Relaxed structures from a DFT study of interstitial Ni in AlAs (F-43m)

They can include metastable forms and reference structures, such as a clean host or a free molecule. Learned potentials proposed many of the starting structures, and made any amorphous part.

A periodic cell (Al27As27Ni), relaxed in DD-RSH-CAM with forces of up to 0.18 eV/Å left:
55
Lattice="-8.5181 0 8.5181 0 8.5181 8.5181 -8.5181 8.5181 0" pbc="T T T"
Al -2.802 2.793 0.008
Al -5.672 5.674 0.023
Al -8.506 5.666 2.847
Al -2.835 5.668 2.841
Al -5.67 8.506 2.85
Al -8.52 11.312 2.809
As -4.254 4.251 4.258
As -7.096 7.096 4.266
As -9.935 9.924 4.256
Al -5.678 0.015 5.677
Al -8.511 2.844 5.677
Al -11.346 5.672 5.679
Al -5.674 5.67 5.678
Al -0.02 5.676 5.673
Al -8.513 8.514 5.687
Al -2.85 8.508 5.676
Al -11.351 11.348 5.675
As -7.097 4.264 7.103
As -9.94 7.101 7.101
As -4.264 7.096 7.102
As -12.771 9.94 7.1
As -7.096 9.948 7.099
As -9.938 12.772 7.1
Al -5.672 2.84 8.513
Al -8.521 5.679 8.521
Al -2.844 5.666 8.511
Al -11.353 8.519 8.523
Al -5.682 8.518 8.518
Al -8.52 11.352 8.524
As -9.933 4.249 9.939
As -12.767 7.102 9.946
As -7.099 7.101 9.937
As -15.597 9.92 9.926
As -9.944 9.945 9.948
As -4.25 9.925 9.941
As -12.781 12.78 9.933
As -7.097 12.77 9.942
As -9.916 15.593 9.919
Al -5.679 5.674 11.348
Al -11.319 17.02 11.325
Al -8.518 8.517 11.354
Al -5.672 11.347 11.357
Al -11.366 11.367 11.365
As -9.944 7.107 12.772
As -12.776 9.936 12.777
As -7.103 9.943 12.775
As -15.682 12.769 12.753
As -9.932 12.779 12.779
As -12.767 15.675 12.764
Ni -13.715 13.706 13.725
Al -14.189 11.352 14.194
As -9.921 9.918 15.6
As -15.599 15.598 15.602
As -12.75 12.765 15.689
Al -17.017 17.017 17.022

A periodic cell (Al27As27Ni, charge +1, net moment 1 μB), relaxed in DD-RSH-CAM with forces of up to 0.10 eV/Å left:
55
Lattice="-8.5181 0 8.5181 0 8.5181 8.5181 -8.5181 8.5181 0" pbc="T T T"
Al -2.851 2.837 0.016
Al -5.681 5.665 0.016
Al -0.019 2.834 2.849
Al -2.855 5.664 2.847
Al -5.681 8.497 2.846
Al -2.857 0.039 2.853
Al -8.473 5.671 2.858
As -4.27 4.248 4.267
As -7.099 7.103 4.282
As -9.94 9.932 4.277
Al -5.742 0.024 5.732
Al -8.499 2.775 5.733
Al -2.853 2.83 5.682
Al -11.361 5.675 5.73
Al -5.684 5.663 5.68
Al -0.02 5.662 5.679
Al -8.519 8.515 5.695
Al -2.85 8.495 5.675
Al -5.685 11.353 5.686
As -7.115 4.262 7.105
As -9.937 7.101 7.111
As -4.285 7.102 7.094
As -12.78 9.924 7.108
As -7.098 9.938 7.102
As -9.947 12.76 7.104
Al -8.514 0.012 8.506
Al -5.742 2.777 8.489
Al -8.54 5.665 8.533
Al -2.863 5.671 8.471
Al -11.368 8.499 8.533
Al -5.692 8.51 8.522
Al -8.52 11.344 8.52
As -12.786 7.088 9.945
As -7.119 7.099 9.933
As -9.939 9.927 9.933
As -4.279 9.936 9.936
As -12.815 12.729 9.906
As -7.105 12.762 9.942
As -9.939 15.614 9.936
As -9.952 4.252 9.951
As -15.637 9.917 9.963
Al -5.734 5.676 11.356
Al -8.542 8.496 11.363
Al -11.37 11.285 11.367
Al -5.684 11.35 11.366
Ni -11.415 14.145 11.394
As -9.952 7.081 12.781
As -12.8 9.92 12.796
As -7.116 9.926 12.768
As -9.911 12.736 12.808
As -15.628 12.767 12.784
As -12.82 15.645 12.819
As -9.972 9.919 15.631
As -12.788 12.768 15.627
As -15.639 15.59 15.635
